Computed values

When Cu2ReCo3Si3 (Amm2, orthorhombic) is calculated with DFT (PBEsol) (remark: doubtful: the cell isn't fully relaxed), the mean atomic volume is 11 Å^3/atom. We ran DFT (PBEsol) on HfFeIr2Ni2Ga2 (P-4m2, tetragonal) and found that its mean atomic volume is 13 Å^3/atom. When Ba2CaScTi2O9 (P-3m1) is calculated with DFT (r2SCAN), the mean atomic volume is 13 Å^3/atom. We ran DFT (PBEsol) on ordered Cs0.5K0.5S (Imm2, orthorhombic) and found that its mean atomic volume is 37 Å^3/atom. We ran AM05 on AgGaTeSe (I212121) and found that its mean atomic volume is 28 Å^3/atom. When CaMnNiP2 (I-4m2, tetragonal) is calculated with MACE-MPA-0 (machine-learned potential), the mean atomic volume is 15 Å^3/atom. When CsKI2O6 (Pm) is calculated with SOGGA, the mean atomic volume is 18 Å^3/atom. When CdTe (Pmmn, orthorhombic) is calculated with Stillinger-Weber (force field), the mean atomic volume is 40 Å^3/atom. In experiments on CdTe (F-43m), the volume is 34.01 Å³/atom (diffraction).